Formula	Symmetry	System	experimental value	Functional	Result
Sc2VAsO8	I-4	-1% uniaxial strain along [001]	-	HSE06	unit-cell parameter a 4.841 Å; lattice parameter c 10.57 Å; density 4.608 g cm⁻³; average nearest-neighbor distance 1.791 Å; min. Sc–1NN distance 2.181 Å; longest center-to-vertex distance in the Sc coordination polyhedron 2.277 Å
BaCaSeTe	No. 10	Pm ordering, 67% unlike pairs	-	PET-OMAD-S+D3(BJ) (machine-learned potential)	energy per atom referenced to the R3m atomic arrangement 27.49 meV atom⁻¹
Mg2GeSe4	No. 227	-	-	r²SCAN	polycrystalline longitudinal sound velocity 4.732 km/s; speed of sound (shear waves, polycrystal) 2.548 km/s; θD from the mean sound velocity 297.9 K
D022 VPt3	I4/mmm	spins alternating (110) planes	VPt3 (I4/mmm): saturation moment per atom = 0.025 μB (4.2 K, high-field magnetization to 150 kOe)	GGA-PBEsol	magnetic moment per atom 0.00 Bohr magnetons per atom
B2 CoGa	-	external pressure of 10 GPa	CoGa (Pm-3m) at ambient pressure: volume = 11.92 Å³/atom (diffraction)	vdW-DF3-opt2	cell volume per atom 11.1 A^3/atom
ZrSeTe	I212121	-0.5% uniaxial strain along [010]	-	evGW0@r²SCAN	onset of the high-absorption region (α ≥ 10/μm) 2.818 eV; reflectivity at 589 nm 21.83 %; refractive index at 589 nm 2.754; extinction coefficient k at 589 nm 0.000; refractive index at 193 nm 1.464; extinction coefficient k at 193 nm 1.536
TiRu4Al3	No. 123	-	-	PET-OMat-S (machine-learned potential)	lowest zone-centre optic mode frequency (negative when imaginary) 117.9 cm⁻¹
V2MoCrN4	No. 187	-	-	HSE06	average DOS within approximately ±0.2 eV of the Fermi level 0.341 states/eV per atom; GH 269.5 GPa; Young's modulus E in the Hill approximation 653.7 GPa; elastic stiffness coefficient c11 673.4 GPa; elastic stiffness coefficient c12 195.9 GPa; elastic stiffness coefficient c13 199.9 GPa